Simulation summary

tetragonal magnesium zinc oxide (MgZnO2) (space group P-4m2), +3% shear, axes [100] and [001] by GW (G0W0 from PBE) -> calculated direct gap Eg,dir 3.553 eV [experimental value: MgZnO2 (alloy, P63mc): band gap = 4.5 eV (film)]
Hf3S5Se, 2D sheet, ε_biax = +0.75% in plane by DFT-HSE06 -> calculated direct gap Eg,dir 2.619 eV
Mg2BeZnTe4 (space group R3m) by DFT (LDA) -> calculated direct gap Eg,dir 1.923 eV
BiSbTe3, 2D sheet by HSE06@PBE -> calculated direct gap Eg,dir 1.390 eV
monoclinic indium aluminum nitride (InAl3N4) (space group Cm) by DFT-PBE -> calculated direct gap Eg,dir 2.135 eV
AlB5P6 (space group P-62m) by PBE+D3 -> calculated direct gap Eg,dir 0.472 eV
monoclinic TeSe5 (space group C2), (010) plane strained biaxially by +1.5% by HSE06@PBE -> calculated direct gap Eg,dir 0.742 eV
orthorhombic sodium scandium hafnium oxide (NaScHf2O6) (space group Amm2) by DFT-r2SCAN -> calculated direct gap Eg,dir 4.119 eV
Li2TaNbO6 (space group R-3), +2% biaxial strain in the (0001) plane by HSE06@PBE -> calculated direct gap Eg,dir 4.740 eV
tetragonal Ga2AlPAs2 (space group I-4m2), (100) plane strained biaxially by -3.6% by HSE06@PBE -> calculated direct gap Eg,dir 1.599 eV
monoclinic yttrium scandium nitride (Y3Sc4N7) (space group Cm), (001) plane strained biaxially by -1% by DFT-r2SCAN -> calculated direct gap Eg,dir 1.057 eV
rhombohedral gallium aluminum nitride (GaAlN2) (space group R3m) by DFT-r2SCAN -> calculated direct gap Eg,dir 3.214 eV